At the r2SCAN meta-GGA level, CuAuSn (111) (F4̄3m, cubic) shows a surface energy of 0.81 J/m2.

According to DD-RSH-CAM, GaAlN₂ (P3m1, trigonal) (atoms: as cut) has a calculated band gap by DD-RSH-CAM of 4.92 eV.

At the RPBE level, Fe₃Co (100) (P4/mmm, tetragonal) shows an adsorption energy of OH by RPBE of -0.60 eV.

At the r2SCAN meta-GGA level, Co₃Si (101̄0) (P6₃/mmc, hexagonal) shows a work function of 4.73 eV.

According to r2SCAN meta-GGA, YSbO₄ (P1̄, triclinic) has a formation energy of -2.63 eV/atom.

According to r2SCAN meta-GGA, MnPt5 (Cmmm) has an energy of the cheapest swap of two unlike atoms of 0.67 eV.

At the r2SCAN meta-GGA level, Ag₁₆RuTa₁₅O₄₈ (R3̄, rhombohedral) shows a magnetic moment of 0.00 μB/atom.

According to r2SCAN meta-GGA, CsN₃O₄ (100) (Pca2₁, orthorhombic) has a surface energy of 0.14 J/m2.

At the r²SCAN+rVV10 level, the (013) surface of Lu2WO6 (P2/c) shows a semilocal electron affinity of 3.62 eV and a semilocal ionisation energy of 7.14 eV.

According to r²SCAN+rVV10, Hg₂Sn₂SbP₃ (C2, monoclinic) has a density of 6.51 g/cm³, an energy above competing phases of 71 meV/atom, a cohesive energy of 2.70 eV/atom and a states at Fermi level of 0.00 per eV per atom.

According to r2SCAN meta-GGA, Ta₂N (P3̄m1, trigonal) has a density of 15.58 g/cm³, an energy above competing phases of 122 meV/atom, a cohesive energy of 7.81 eV/atom and a states at Fermi level of 0.37 per eV per atom. Experiment gives Ta2N (P63/mmc) a cohesive energy of 7.98 eV per atom (atomization enthalpy at 298 K, thermochemical cycle). Experiment gives Ta2N (hexagonal) a density of 15.86 g/cm³.

At the r2SCAN meta-GGA level, ScFe₂BC (111) (Cmcm, orthorhombic) shows a surface energy of 2.44 J/m2.

At the DFT (PBEsol) level, La₄Ga₂O₉ cuspidine shows a bulk modulus of 117 GPa.

According to r2SCAN meta-GGA, CaAs₂P (P1̄, triclinic) has a magnetic moment of 0.00 μB/atom.

According to r2SCAN meta-GGA, LaRhIn (P-62m) has an energy of the cheapest swap of two unlike atoms of 1.37 eV.

According to r²SCAN+rVV10, the (110) surface of Ba3BiO (Pm-3m) has a surface energy of 0.51 J/m2.

At the r2SCAN meta-GGA level, Nb₂AlC MAX phase (P6₃/mmc, hexagonal) shows a density of 6.41 g/cm³, an energy above competing phases of 1 meV/atom, a cohesive energy of 6.61 eV/atom and a states at Fermi level of 0.39 per eV per atom. When Nb2AlC (P63/mmc) is measured, the density is 6.34 g/cm³ (polycrystal).

According to r2SCAN meta-GGA, zinc-blende LiF (F4̄3m, cubic) has a formation energy of -3.13 eV/atom. In the lab, LiF (Fm-3m) shows a formation enthalpy of -147.45 kcal/mol (single crystal, 298.15 K).

At the r2SCAN meta-GGA level, Cu2InGaSeS3 (P1) shows a volume of 20.6 Å³/atom.

At the r²SCAN+D4 level, monoclinic GeAs (C2/m, monoclinic) shows an exfoliation energy of 16.6 meV/Å².

At the r²SCAN+rVV10 level, Zr₂Pd (101) (I4/mcm, tetragonal) shows a surface energy of 2.05 J/m2.

According to r²SCAN+rVV10, PbNbSe2 (P63/mmc) has a formation energy of -0.84 eV/atom.

At the the study of a defect (r²SCAN, against HSE06's band edges) level, Va_Sr in SrZnO₂ (Pnma, orthorhombic) shows a defect's formation energy in mid-gap, under the growth that favours it of 1.35 eV.

According to the study of a defect (r²SCAN+rVV10, against HSE06's band edges), interstitial Al in In4SbAs3 (P-43m) has a defect's formation energy in mid-gap, under the growth that favours it of 1.67 eV and an interstitial's formation energy in mid-gap, from its element of 1.18 eV.

According to r²SCAN+U, Ba₂MnTiO₆ (011̄8) (R3̄m, rhombohedral) has an adsorption energy of H on an anion of -2.25 eV.

According to r²SCAN+rVV10, stannite Cu₂HgSnTe₄ has a volume of 29.7 Å³/atom.

At the r²SCAN+rVV10 level, MgTe (F4̄3m, cubic) shows a density of 3.78 g/cm³, an energy above competing phases of -492 meV/atom and a cohesive energy of 3.19 eV/atom. In experiments on MgTe (phase not stated), the cohesive energy is 132 kcal/mol (four-coordinate structure). In experiments on MgTe (wurtzite, P63mc), the density is 3.85 g/cm³.

According to r²SCAN+rVV10, chalcopyrite AgAlSe₂ has a density of 5.01 g/cm³, an energy above competing phases of -40 meV/atom and a cohesive energy of 3.79 eV/atom. In the lab, it shows a density of 5.07 g/cm³ (chalcopyrite, X-ray).

According to HSE06 hybrid DFT, CrVO4-type TlPO₄ has a calculated least direct gap of 2.92 eV and a calculated band gap with spin-orbit coupling of 2.54 eV.

According to DFT (PBEsol), the (11-21) surface of Cu2ZrSn (P63/mmc) has a work function of 4.29 eV.

According to r2SCAN meta-GGA, the (100) surface of RuGa15Bi8P8 (P1) has a surface energy of 0.64 J/m2.

At the HSE06 hybrid DFT level, BaFe2O4 (Cmc21) shows a largest atomic moment of 3.70 μB, a magnetisation of 0.00 T and a lead of parallel spins over the best other order of -307 meV per magnetic atom. Experimentally, it has an ordered moment of 3.74 μB (gamma, stuffed tridymite, orthorhombic Cmc2_1, for Fe, 300 K, neutron powder diffraction).